DFT results

DFT-HSE06 run on WSSe, two-dimensional structure, +2% biaxial strain in its plane (remark: doubtful: the step to a band edge, which was taken from another method's bands, may not hold here) finished: ionization energy = 6.19 eV
DFT-PBE run on FePtNi4 [P3m1], +1% biaxial strain in the (0001) plane finished: DOS near E_F (about ±0.2 eV) = 1.425 states/eV per atom, near-E_F spin polarization = -74.96 %, largest single-site spin moment (m_max) = 2.612 Bohr magnetons
MACE-MPA-0 (machine-learned potential) run on Mg2ZrTiO6 [P4/mmm] finished: elastic tensor component C44 = 43.40 GPa
r²SCAN+SOC run on 6H-germanium carbide [P63mc], started as P63mc (form 1) finished: structural energy difference relative to the P3m1 form = -0.90 meV per atom
DFT-PBEsol run on YGdO3 [P3m1], +2% uniaxial strain along [1-100], other dimensions held finished: mean NN distance = 2.293 angstrom, smallest first-neighbour distance of gadolinium = 2.236 angstrom, maximum distance from Gd to its first-shell neighbors = 2.604 angstrom
DFT-PBE run on platinum [Fm-3m] finished: length of lattice vector a = 3.969 angstrom, crystallographic density D_x = 20.73 g/cc, mean NN distance = 2.806 angstrom; vs expt.: a = 3.92 Å (fcc), density = 21.45 g/cm³ (pure)
DFT-r2SCAN run on TiMoN [I-4m2] finished: DOS near E_F (about ±0.2 eV) = 0.469 states/eV per atom
DFT (LDA) run on tin monoxide [Pmn21], -2.4% biaxial strain in the (010) plane (remark: without LO-TO splitting) finished: highest optical phonon frequency at Γ = 473 1/cm
DFT-PBE run on Li2TaNbO6 [R3] (remark: doubtful) finished: average electron effective mass = 1.24 m₀
PET-OMat-S+D3(BJ) (machine-learned potential) run on Zn2CdO3 [Cmc21], +3% biaxial strain in the (001) plane, other dimensions held finished: min. optical phonon freq. at Γ (imag. as negative) = 78.88 1/cm
DFT-PBE run on Ta2Mo4CN5 [P3m1] finished: cell volume per atom = 10.5 Å³ per atom
vdW-DF-cx run on 2H-molybdenum ditelluride, +3.6% uniaxial strain along [1-100], other dimensions held finished: harmonic average of the effective mass of holes over crystal directions = 1.176 m₀, strain energy E_s = 13.10 meV per atom, longitudinal stress in uniaxial tension (+) or compression (−) = 4.403 GPa
DFT-r2SCAN run on NaScSe2O6 [Pnma], +6.75% shear strain between [010] and [100] finished: mean NN distance = 1.812 angstrom, smallest first-neighbour distance of selenium = 1.698 angstrom, maximum distance from Se to its first-shell neighbors = 1.719 angstrom
DFT (LDA) run on titanium dioxide [P42/mnm], on the lattice of VO2 finished: min. optical phonon freq. at Γ (imag. as negative) = 24.45 1/cm
DFT-PBE run on Sr5Sb3O12 [P-1] finished: maximum distance from Sr to its first-shell neighbors = 3.098 angstrom
rigid-ion Morse (force field) run on CaCoSi2O6 [C2/c], -2% uniaxial strain along [010] finished: strain energy E_s = 1.872 meV per atom, longitudinal stress in uniaxial tension (+) or compression (−) = -2.675 GPa
DFT-PBE run on RuFe2BC [Pnnm] finished: largest single-site spin moment (m_max) = 2.000 Bohr magnetons
PBE+U run on Ba4Pb3CrO12 [P2/m] finished: length of lattice vector a = 6.051 angstrom, cell parameter along the b axis = 5.998 angstrom, c-axis lattice parameter = 8.490 angstrom, conventional unit cell angle β = 90.00 degrees
DFT-PBEsol run on α-rhodium(III) oxide, +3% biaxial strain in the (0001) plane (remark: without LO-TO splitting) finished: highest optical phonon frequency at Γ = 601 1/cm
DFT (LDA) run on AlB5P6 [Amm2] (remark: doubtful: it includes the strain energy of another functional's geometry) finished: E_form = 0.16 eV per atom
DFT (LDA) run on SnGe3 [P3m1], -0.5% uniaxial strain along [0001] finished: length of lattice vector a = 4.102 angstrom, c-axis lattice parameter = 13.64 angstrom, crystallographic density D_x = 5.622 g/cc, mean NN distance = 2.496 angstrom, smallest first-neighbour distance of germanium = 2.434 angstrom, maximum distance from Ge to its first-shell neighbors = 2.614 angstrom
HSE06@PBE run on Ag2PdP2O7 [C2/c], +2% biaxial strain in the (010) plane, other dimensions held finished: calculated direct band gap = 3.134 eV
DFT-PBEsol run on FeB-type hafnium monosilicide, +1.2% biaxial strain in the (100) plane finished: maximum distance from Si to its first-shell neighbors = 2.868 angstrom, ε_zz (z normal to the (100) plane) = -0.979 %
DFT-PBEsol run on In3Ga2As5 [R3m], -0.8% biaxial strain in the (11-20) plane finished: strain energy E_s = 1.294 meV per atom, mean biaxial stress (tension positive) = -0.964 GPa